Computed values

According to GFN1-xTB (tight binding), corundum-type Ga2O3 (at p = 1.5 GPa) has a volume of 10.3 Å³/atom. In the lab, Ga2O3 (C2/m) at ambient pressure shows a volume of 10.44 Å³/atom (273 K, diffraction).

According to LDA, monoclinic ordered W0.5Mo0.5S2 [Pm] (remark: doubtful: it includes the strain energy of another functional's geometry) has a formation energy of -1.06 eV/atom.